Crystal	Space group	System	Theory	Volume [Å³/atom]	expt.
Ba₂Zn₂B₆O₁₃	P1̄	-	r2SCAN+rVV10	11.8	volume 12.04 Å³/atom (300 K, diffraction)
CsBi₂CuS₄	Cmc2₁	-	r2SCAN	27.0	volume 26.35 Å³/atom (diffraction)
Ag2InGaTe4	I-4	-	HSE06	32.5	-
PtAu2	P-3m1	-	r2SCAN	16.7	-
Sr₇MnRu₈F₄₈	P1	-	r2SCAN	13.0	-
Ti₇SiO₁₆	Pc	-	r2SCAN	9.9	-
SmRh2Pt	R-3m	-	r2SCAN	17.8	-
In₃₁AsSe₃₂S₁₆	Cm	-	HSEsol	32.8	-
Bi₃ScO₆	R3̄	-	r2SCAN	15.3	-
Sr₂₃CaNi₂₄O₇₂	Cm	-	r2SCAN+U	12.0	-
Ti₆PtSb	Pm3̄	NM calculation	r2SCAN	16.6	-
YAu₃Zn₂	P6₃/mmc	-	r2SCAN	18.5	-